First-principles data

## rhombohedral Cd2Zn3S3Se2 (space group R3m)
PET-OMat-S (machine-learned potential) results
bulk modulus: 55 GPa

## GeTe, thin film exposing the (100) face, ~12 Å thick, outermost Ge replaced by Pb
DFT-HSE06 results
remark: doubtful: the step to a band edge, which was taken from another method's bands, may not hold here
workfunction: 5.50 eV

## orthorhombic ZnGeN2(100) (space group Pna21), film thickness 13.8 Å
HSE06@PBE results
ionization energy: 6.43 eV

## tetragonal CaCu2Si2(100) (space group I4/mmm), film thickness 6.1 Å
DFT-PBE results
workfunction: 4.09 eV

## LaYAl2O6 (space group R32)
DFT-PBEsol results
effective mass of electrons: 1.31 m0

## hexagonal TaP(11-20) (space group P-6m2), film thickness 11.5 Å
DFT (LDA) results
theoretical VBM–CBM gap: 0.00 eV
measured: bulk TaP (I41md): band gap = 0 eV (metallic, no gap)

## Mg3Zn2O5 (space group R-3m), neutral Zn vacancy, 40-atom cell
DFT-r2SCAN results
net spin magnetisation per cell: 2 Bohr magnetons
maximum local spin moment: 0.214 Bohr magnetons

## 2H-WTe2 (space group P63/mmc), freestanding sheet, 1-layer-thick film
r²SCAN+rVV10 results
electron affinity: 3.63 eV

## tetragonal KAlF4(100) (space group I-4m2), film thickness 7.3 Å
PBE+D3(BJ) results
electron affinity: 2.43 eV

## NbOI2 (space group C2), sheet, 1 layer
r²SCAN+D3(BJ) results
enthalpy of formation: -1.57 eV per atom

## hexagonal GaTe (space group P63/mmc), sheet, 2 layers
r²SCAN+D3(BJ) results
electron affinity: 4.02 eV

## orthorhombic VMnAlB2 (space group Amm2)
SevenNet-0 (machine-learned potential) results
enthalpy of formation: -0.61 eV per atom

## beta-Sn3N4(0001) (space group P63/m), film thickness 8.6 Å
DFT-PBE results
ionization energy: 5.52 eV
measured: Sn3N4 (Fd-3m): ionisation energy = 5.9 eV (film)

## tetragonal Ti3Nb2N5 (space group I4/mmm)
DFT-PBEsol results
cell parameter a: 3.025 Å
cell parameter along the c axis: 21.46 Å

## rhombohedral CdSnSb2(11-20) (space group R3m), film thickness 6.9 Å
DFT-PBEsol results
⟨dNN⟩: 2.790 Å
slab thickness between the outermost nuclei: 5.349 Å
closest atom–atom distance: 2.757 Å

## rhombohedral Ga5PAs2Sb2(11-20) (space group R3m), film thickness 4.1 Å
DFT-PBEsol results
⟨dNN⟩: 2.415 Å
slab thickness between the outermost nuclei: 2.975 Å
closest atom–atom distance: 2.293 Å

## WMoO6 (space group Pm)
DFT (LDA) results
remark: doubtful: it includes the strain energy of another functional's geometry
enthalpy of formation: -2.27 eV per atom

## tetragonal GaAlP2(100) (space group P-4m2), film thickness 9.7 Å
PBEsol+D3 results
ionization energy: 5.55 eV

## CsCl-type RbBr(110) (space group Pm-3m), film thickness 11.5 Å
DFT-PBEsol results
electron affinity: 1.56 eV

## rhombohedral HfZrC2 (space group R-3m), neutral interstitial O atom (O_i), 28 atoms per supercell, pure elements as reference
MACE-MPA-0 (machine-learned potential) results
formation energy: 0.16 eV

## hexagonal Ni2HgPb (space group P-6m2)
PET-OMat-S (machine-learned potential) results
bulk modulus: 93 GPa

## ZnGaAl (space group R-3m), (0001) surface, 13.8 Å film
DFT-PBEsol results
E_surf: 0.71 J m⁻²

## rhombohedral BiAs(11-20) (space group R3m), film thickness 4.2 Å
DFT-PBEsol results
⟨dNN⟩: 2.766 Å
slab thickness between the outermost nuclei: 2.048 Å
closest atom–atom distance: 2.766 Å

## tetragonal LaNi2P2 (space group I4/mmm), neutral P vacancy (V_P), supercell size: 25 atoms
DFT-PBE results
DOS within ~0.4 eV of EF: 0.534 states/eV per atom

## Ti2Mo3, thin film exposing the (100) face, thickness ≈ 13 Å, indexed as {211} in the underlying cubic cell, Ta substituted for the outermost Ti
DFT-PBE results
remark: doubtful
DOS within ~0.2 eV of EF: 0.850 states/eV per atom

## monoclinic TaNb2N3 (space group Cm), S atom occupying a N lattice site (S_N) (next to 3 Nb and 3 Ta), sublattice concentration 1/18
DFT-PBEsol results
cell parameter a: 7.713 Å
cell parameter along the b axis: 2.955 Å
cell parameter along the c axis: 5.871 Å
average nearest-neighbor distance at the 6-coordinate dopant site: 2.333 Å
ΔV/V (per-atom volumes): 2.355 %

## trigonal Ga4SbAs3 (space group P3m1), neutral Ga vacancy (V_Ga) (site 4 of 4), 32 atoms per supercell, pure elements as reference
r²SCAN+rVV10 results
remark: doubtful: it includes the strain energy of another functional's geometry
formation energy: 1.88 eV

## Bi4Se3S2Te (space group Cm)
DFT (LDA) results
remark: doubtful: it includes the strain energy of another functional's geometry
ΔH_mix relative to Bi4Se5Te (C2/m) and Bi4S5Te (C2/m): 3.653 meV/atom

## SrZrAs2 (space group R-3m), neutral Zr vacancy, 28-atom cell, from the pure elements
DFT (LDA) results
remark: doubtful: it includes the strain energy of another functional's geometry
formation energy: 6.05 eV

## CuPt-ordered InGaP2(11-20) (space group R3m), film thickness 6.0 Å
DFT-PBEsol results
⟨dNN⟩: 2.385 Å
slab thickness between the outermost nuclei: 4.613 Å
closest atom–atom distance: 2.319 Å

## tetragonal Be3Ni(100) (space group I4/mmm), film thickness 7.8 Å
DFT-r2SCAN results
DOS within ~0.2 eV of EF: 0.276 states/eV per atom

## monoclinic Ge2STe (space group Pm), P atom occupying a S lattice site (P_S), 12.5% P substitution
DFT-PBEsol results
theoretical energy of the lowest unoccupied state relative to the highest occupied state: 0.000 eV